Calculated properties

Formula & Space group & Functional & Result & expt. \\
\hline
SiS2 & Pna21, No. 33 & r²SCAN+D3(BJ) & volume per atom 21 A^3/atom & SiS2 (I-42d): volume = 21.34 Å³/atom (diffraction) \\
CsYTe2 & P63/mmc, No. 194 & PBEsol & static εr 13 & - \\